Simulation summary

Calculations on hexagonal Ni$_4$GeAs$_3$ in No. 194 with r²SCAN yield a ρ of 7.91 g/cc, an E$_{hull}$ (compound itself excluded from the hull) of 2 meV atom⁻¹, a cohesive energy of 4.17 eV/atom and a D(E$_F$) of 0.45 per eV per atom.
Calculations on orthorhombic SnPbSe$_2$ in No. 26 with r2SCAN+rVV10 yield a formation energy from the elements of -0.6 eV/atom.
With r2SCAN+rVV10, we obtain for Rb2O in P21/c an average volume per atom of 25 Å³/atom. Measurements on Rb2O (Fm-3m) find a volume of 25.52 Å³/atom (diffraction).
Calculations on tetragonal Cu$_2$LaO$_4$ in No. 88 with GGA-PBEsol yield a ρ of 6.62 g/cc and a D(E$_F$) of 0.24 per eV per atom.
With r2SCAN+rVV10, we obtain for trigonal IrLaI in No. 164 an energy per unit area required to peel a layer from the bulk of 13.6 meV/Å².
With HSE, we obtain for rhombohedral LuAlO$_3$ (lutetium orthoaluminate) in No. 161 a formation energy from the elements of -3.4 eV/atom.
Calculations on tetragonal MnSO$_4$ (manganous sulfate) in No. 88 with r2SCAN+U yield a ρ of 3.89 g/cc and an E$_{hull}$ (compound itself excluded from the hull) of 86 meV atom⁻¹. Experimentally, MnSO4 (α, Cmcm) has a density of 3.47 g/cm³ (X-ray density, from lattice constants).
With HSE, we obtain for orthorhombic InNbO$_4$ (indium orthoniobate) in No. 30 a theoretical band gap of 4.9 eV.
With GGA-PBE, we obtain for monoclinic P$_2$O$_3$ (phosphorus(III) oxide) in No. 11 an average volume per atom of 21 Å³/atom.
Calculations on KCrO2 in Cmcm with r2SCAN+rVV10 yield a formation energy from the elements of -1.9 eV/atom.
Calculations on RbKO in P4/nmm with r2SCAN+rVV10 yield a net magnetic moment μ of 0.0 Bohr magnetons per atom.
Calculations on orthorhombic V$_2$O$_3$F in No. 38 with r2SCAN+U fit to orders, Monte Carlo yield a Curie point from a fit to magnetic orderings of 212 K.